Within HSE, SnSi5Ge6 (Pm) is found to have a calculated lowest direct band-gap energy E_dir of 0.967 eV.

Ga7AlN6Sb2 (Pm) was studied in GGA-PBEsol, where its average nearest-neighbor distance at the 4-coordinate N site equals 2.023 angstrom.

Within GGA-PBE, Hf2ZrSiO8 (Pmm2) (on the lattice of Hf2ZrTiO8) is found to have a calculated lowest direct band-gap energy E_dir of 1.325 eV.

Within PBE+D3(BJ), Zr2S3Se (P3m1) (remark: doubtful) is found to have an average DOS within approximately ±0.2 eV of the Fermi level of 0.195 states/eV per atom.

HfTi2V3N6 (C2/m) (+2% uniaxial strain along [001], other dimensions held) was studied in r²SCAN (remark: doubtful), where its E(ε) − E(0) equals 5.621 meV/atom.

Within HSE, CdZnTe2 (R3m) (+2% uniaxial strain along [11-20]) is found to have a calculated lowest direct band-gap energy E_dir of 1.390 eV.

Within GGA-PBEsol, W4N3 (I4/mmm) is found to have an average DOS within approximately ±0.2 eV of the Fermi level of 0.716 states/eV per atom.

ScTe2Sb3Se (R3m) was studied in r²SCAN+D3(BJ) (remark: doubtful: it includes the strain energy of another functional's geometry), where its formation energy equals -0.27 eV/atom.

SnGe2Se3 (P-3m1) (+3% biaxial strain in the (0001) plane) was studied in GGA-PBEsol, where its a equals 4.140 angstrom, its c-axis length equals 9.615 angstrom, its ρ equals 5.829 g/cm³, its average nearest-neighbor distance equals 2.857 angstrom, its shortest Sn nearest-neighbour distance equals 2.966 angstrom and its longest Sn bond length in the first coordination shell equals 2.966 angstrom.

Within GGA-PBE, Al2AsSb (R3m) (+1.6% biaxial strain in the (0001) plane, other dimensions held) (remark: without LO-TO splitting) is found to have a maximum zone-center phonon frequency (no LO-TO splitting) of 336 1/cm.

Within GGA-PBE, BST 50/50 (BaSrTi2O6) (I4mm) (+2% uniaxial strain along [100], other dimensions held) is found to have a conduction-band effective mass of 0.59 m0.

Within optB88-vdW, CuInClBr (Amm2) (remark: doubtful) is found to have an orientationally averaged effective hole mass (harmonic average) of 0.991 m0.

CdMgSSe (Pmm2) was studied in DFT-LDA, where its Hill shear modulus equals 16.97 GPa, its VRH-averaged elastic modulus E equals 46.45 GPa, its ν_VRH equals 0.368, its longitudinal acoustic velocity (polycrystalline average) equals 4.415 km/s and its aggregate shear-wave velocity VS equals 2.015 km/s.

Within GGA-PBE, Cd2Zn4S3Te3 (Cm) (+1% biaxial strain in the (001) plane) is found to have an E(ε) − E(0) of 1.165 meV/atom and a direction-averaged in-plane stress σip (positive for tension) of 0.697 GPa.

Mg4SeTe3 (P3m1) (-0.75% biaxial strain in the (0001) plane) was studied in GGA-PBE, where its lattice strain Δd/d0 of the (0001) planes equals 0.639 %.

Pb2HfNbO6 (P4/mmm) was studied in r²SCAN, where its ρ equals 9.439 g/cm³, its average nearest-neighbor distance equals 2.207 angstrom, its a equals 4.094 angstrom, its c-axis length equals 8.205 angstrom and its average nearest-neighbor distance at the 6-coordinate Nb site equals 2.037 angstrom.

Within GGA-PBEsol, ScTl3C3 (P63/mmc) (remark: doubtful: it includes the strain energy of another functional's geometry) is found to have a formation energy of 1.02 eV/atom.

Sn3C5 (P-43m) was studied in r²SCAN (remark: doubtful: it includes the strain energy of another functional's geometry), where its formation energy equals 1.15 eV/atom.

Within RPBE, NaGe2N3 (Cmc21) (-2.25% uniaxial strain along [010]) is found to have a calculated Eg of 2.46 eV.

Ta5NbV2C8 (P2/m) (+0.5% uniaxial strain along [100]) was studied in r²SCAN, where its longest Nb bond length in the first coordination shell equals 2.219 angstrom and its average transverse strain equals -0.107 %.

Within rVV10, tin(II) oxide (SnO) (Pmn21) (-3% biaxial strain in the (010) plane, other dimensions held) is found to have an orientationally averaged effective hole mass (harmonic average) of 0.962 m0, an E(ε) − E(0) of 9.988 meV/atom and a direction-averaged in-plane stress σip (positive for tension) of -2.713 GPa.

Within PET-OMAD-S (machine-learned potential), MnCo2 (P-3m1) is found to have a lowest ω_opt(Γ) (< 0 if imaginary) of 135.2 1/cm.

Within rev-vdW-DF2, WSSe (P-6m2) (P-6m2 order with 5% unlike pairs) (remark: doubtful: it includes the strain energy of another functional's geometry) is found to have a formation energy of -0.77 eV/atom.

Experimentally, CO2 (alpha-CO2 (cubic), Pa-3) has a highest zone-centre phonon of 2344 cm⁻¹ (film, 65 K, infrared transmission spectroscopy). carbon dioxide (CO2) (P6222) was studied in GGA-PBE (remark: without LO-TO splitting), where its maximum zone-center phonon frequency (no LO-TO splitting) equals 1204 1/cm.

Within DFT-LDA, Ge2Si (P3m1) (remark: without LO-TO splitting) is found to have a maximum zone-center phonon frequency (no LO-TO splitting) of 404 1/cm.

Within LAK, TiTaMo4 (P2/m) (+1.5% biaxial strain in the (001) plane) is found to have an average DOS within approximately ±0.2 eV of the Fermi level of 0.783 states/eV per atom.

SiCO4 (C2221) (-3.6% uniaxial strain along [001]) was studied in GGA-PBEsol, where its orientationally averaged effective hole mass (harmonic average) equals 1.892 m0, its E(ε) − E(0) equals 4.608 meV/atom and its applied uniaxial stress (σ > 0 for tension) equals -3.539 GPa.

Al4Sb3P (P-43m) (+3% uniaxial strain along [111], other dimensions held) was studied in GGA-PBEsol (remark: doubtful), where its static relative permittivity equals 13.6.

Ge7Si (Pmm2) (-1.5% biaxial strain in the (100) plane) was studied in GGA-PBEsol (remark: doubtful: the gap is so narrow that the bands may be crossed or inverted), where its calculated Eg equals 0.03 eV.

Within GGA-PBEsol, Pb2SSe (R-3m) (at 0.5 GPa) is found to have an a of 4.229 angstrom, a c-axis length of 20.71 angstrom, a ρ of 8.159 g/cm³, an average nearest-neighbor distance of 2.971 angstrom, a shortest Se nearest-neighbour distance of 3.030 angstrom and a longest Se bond length in the first coordination shell of 3.030 angstrom.

Within PBE+D3(BJ), SbVBr8 (P2) (-3% biaxial strain in the (010) plane) is found to have an E(ε) − E(0) of 4.643 meV/atom and a direction-averaged in-plane stress σip (positive for tension) of -0.848 GPa.

In the lab, unstrained Ga2O3 (C2/m) shows a volume of 10.44 Å³/atom (273 K, diffraction). Within GGA-PBEsol, Rh2O3(II)-type gallia (-1.2% biaxial strain in the (001) plane) is found to have an average volume per atom of 9.3 Å^3/atom.